Computed values

At the r²SCAN level, Cu2Sb-type MnAlGe [P4/nmm] (at 600 K) (remark: metallic, and in good metals electrons carry most of the heat; by PBEsol, their part is 17 W/(m K) at 300 K; the lattice part leaves out scattering by electrons, so may be too high) shows a lattice thermal conductivity (a) of 5.2 W/(m K), a lattice thermal conductivity (b) of 5.2 W/(m K) and a lattice thermal conductivity (c) of 4.8 W/(m K).
According to r²SCAN+rVV10, graphite (C) [P6_3/mmc] (at 300 K) has a lattice thermal conductivity (a) of 1700 W/(m K), a lattice thermal conductivity (b) of 1700 W/(m K) and a lattice thermal conductivity (c) of 9.4 W/(m K). In the lab, it shows a thermal conductivity of 2000 W/(m K) (graphite, in the basal plane, 298 K, HOPG) and a thermal conductivity of 5.7 W/(m K) (graphite, along c, 300 K, pyrolytic).
According to r²SCAN+rVV10, MnPSe3 [R-3] (at 300 K) has a lattice thermal conductivity (a) of 4.1 W/(m K), a lattice thermal conductivity (b) of 4.1 W/(m K) and a lattice thermal conductivity (c) of 0.94 W/(m K). When it is measured, the thermal conductivity is 7 W/(m K) (single crystal, in the basal plane, 295 K, steady-state heater and two thermocouples).
According to r²SCAN, CoCr2Se4 [C2/m] (at 600 K) has a lattice thermal conductivity (a) of 1.3 W/(m K), a lattice thermal conductivity (b) of 1.9 W/(m K) and a lattice thermal conductivity (c) of 1.9 W/(m K).
At the r²SCAN+U level, Ni1 O3 Si1 [C2/c] (at 600 K) shows a lattice thermal conductivity (a) of 2.6 W/(m K), a lattice thermal conductivity (b) of 2.0 W/(m K) and a lattice thermal conductivity (c) of 4.6 W/(m K).
At the r²SCAN level, BaNiC2 [Amm2] (at 600 K) shows a lattice thermal conductivity (a) of 4.2 W/(m K), a lattice thermal conductivity (b) of 5.8 W/(m K) and a lattice thermal conductivity (c) of 5.9 W/(m K).
At the r²SCAN+rVV10 level, Co1 Cs1 S3 Yb1 [Cmcm] (at 300 K) shows a lattice thermal conductivity (a) of 4.1 W/(m K), a lattice thermal conductivity (b) of 0.96 W/(m K) and a lattice thermal conductivity (c) of 2.0 W/(m K).
At the r²SCAN level, Ca2 Na3 O6 Ta1 [Fddd] (at 300 K) shows a lattice thermal conductivity (a) of 4.6 W/(m K), a lattice thermal conductivity (b) of 4.5 W/(m K) and a lattice thermal conductivity (c) of 4.4 W/(m K).